DFT results

compound	space group	system	functional	remark	result	measured
Hf3S4	C2/m	-	DFT-PBEsol	-	lattice constant a 13.79 Å; lattice constant b 3.425 Å; lattice constant c 6.077 Å; density 8.322 g/cm³; mean distance to the nearest neighbour 2.527 Å; β of the conventional cell 112.7 °	-
Ga5AlN6	Cm	Si substituting for Ga (site 2 of 5), 1 in 20	DFT-PBE	-	lattice constant a 16.62 Å; lattice constant b 3.200 Å; lattice constant c 5.218 Å; mean distance from the doped site to its 4 nearest neighbours 1.793 Å; change in volume per atom -0.029 %	-
InN	F-43m	As substituting for N, 1 in 16	DFT-PBE	-	lattice constant a 5.117 Å; mean distance from the doped site to its 4 nearest neighbours 2.532 Å; change in volume per atom 3.929 %	-
SnSi5	P3m1	-	DFT-PBE	-	lattice constant a 4.005 Å; lattice constant c 9.834 Å	-
ordered Ge0.5Si1.5C3	Cm	Ga dopant on a Si site (site 3 of 3), Ga doping level: 16.7%	DFT-PBE	doubtful	lattice constant a 16.31 Å; lattice constant b 2.804 Å; lattice constant c 4.514 Å; mean distance from the doped site to its 2 nearest neighbours 2.067 Å	-
HfWCN	P3m1	-	DFT-PBEsol	-	lattice constant a 2.970 Å; lattice constant c 5.757 Å; density 14.66 g/cm³; mean distance to the nearest neighbour 2.203 Å; mean distance from W to its 6 nearest neighbours 2.175 Å	-
WMoO6	P4cc	-	DFT-PBEsol	-	lattice constant a 5.188 Å; lattice constant c 7.980 Å	-
TaTi3Si3Ge	Pmm2	ε_biaxial = -1.2%, strain plane (001) in the ordered-cell basis	DFT-PBEsol	-	lattice constant a 3.533 Å; lattice constant b 4.367 Å; lattice constant c 7.607 Å	-
SnSi3Ge4	Amm2	-	DFT-PBEsol	-	lattice constant a 4.019 Å; lattice constant b 8.067 Å; lattice constant c 11.38 Å	-
B2 NiMn	Pm-3m	Ag dopant on a Ni site, 1-in-16 replacement	DFT-PBEsol	-	lattice constant a 2.887 Å; mean distance from the doped site to its 8 nearest neighbours 2.576 Å; change in volume per atom 1.900 %	-
molybdenum mononitride	P6_3/mmc	S dopant on a N site, 1-in-16 replacement	DFT-PBEsol	-	lattice constant a 2.861 Å; lattice constant c 11.40 Å; mean distance from the doped site to its 6 nearest neighbours 2.295 Å; change in volume per atom 2.794 %	-
chalcopyrite MgSiN2	I-42d	-	DFT-PBEsol	-	lattice constant a 4.611 Å; lattice constant c 7.995 Å; density 3.142 g/cm³; mean distance to the nearest neighbour 1.840 Å; shortest distance between two atoms 1.754 Å	MgSiN2 (Pna21): density = 3140 kg/m³ (ceramic, 300 K)
V3GeN	Cmcm	C dopant on a N site, 1-in-6 replacement	DFT-r2SCAN	-	lattice constant a 3.035 Å; lattice constant b 10.02 Å; lattice constant c 7.731 Å; mean distance from the doped site to its 6 nearest neighbours 2.011 Å; change in volume per atom 0.198 %	-
In5GaAlN7	Cm	-	DFT-PBE	-	lattice constant a 5.979 Å; lattice constant b 3.452 Å; lattice constant c 19.99 Å	-
HfTi2N3	I4/mmm	-	DFT-r2SCAN	-	lattice constant a 3.078 Å; lattice constant c 13.09 Å	-
ordered Sn0.75Ge0.25O2	Pmmm	Al dopant on a Sn site (site 2 of 3), 1-in-6 replacement	DFT-r2SCAN	-	lattice constant a 3.080 Å; lattice constant b 6.519 Å; lattice constant c 6.663 Å; mean distance from the doped site to its 6 nearest neighbours 1.953 Å; change in volume per atom -2.828 %	-
SnZnSeTe	R3m	Ga substituting for Sn, 1 in 7	DFT-PBEsol	-	lattice constant a 4.066 Å; lattice constant c 20.03 Å; mean distance from the doped site to its 3 nearest neighbours 2.919 Å; change in volume per atom -3.652 %	-
B2 MgAu	-	-	DFT-PBEsol	-	lattice constant a 3.261 Å; density 10.60 g/cm³; mean distance to the nearest neighbour 2.824 Å; shortest distance between two atoms 2.824 Å	a = 3.266 Å (CsCl type (B2))
hafnium germanate	I4_1/a	-	DFT-PBEsol	-	lattice constant a 4.867 Å; lattice constant c 10.48 Å; density 8.432 g/cm³; mean distance to the nearest neighbour 1.849 Å; shortest distance between two atoms 1.793 Å	a = 4.85, c = 10.5 Å (scheelite)
Hf7ZrC4N4	Fmm2	-	DFT-PBEsol	-	lattice constant a 6.457 Å; lattice constant b 9.090 Å; lattice constant c 12.92 Å	-
FeB-type hafnium monosilicide	Pnma	-	DFT-PBEsol	-	lattice constant a 6.842 Å; lattice constant b 3.765 Å; lattice constant c 5.210 Å	a = 6.889, b = 3.772, c = 5.223 Å (diffraction, on the paper's own axes)
PtPdSi2	Pmc2_1	-	DFT-PBE	-	lattice constant a 3.568 Å; lattice constant b 6.066 Å; lattice constant c 5.618 Å; density 9.767 g/cm³; mean distance to the nearest neighbour 2.445 Å; shortest distance between two atoms 2.424 Å	-
MgSnO2	Pm	In dopant on a Sn site (site 2 of 3), 1-in-6 replacement	r2SCAN+D3(BJ)	-	lattice constant a 6.508 Å; lattice constant b 4.064 Å; lattice constant c 6.974 Å; mean distance from the doped site to its 4 nearest neighbours 2.293 Å; change in volume per atom -0.286 %	-
Cu2Al3	R-3m	Au dopant on a Cu site, Au doping level: 25%	DFT-PBE	-	lattice constant a 2.908 Å; mean distance from the doped site to its 12 nearest neighbours 2.831 Å; change in volume per atom 5.239 %	-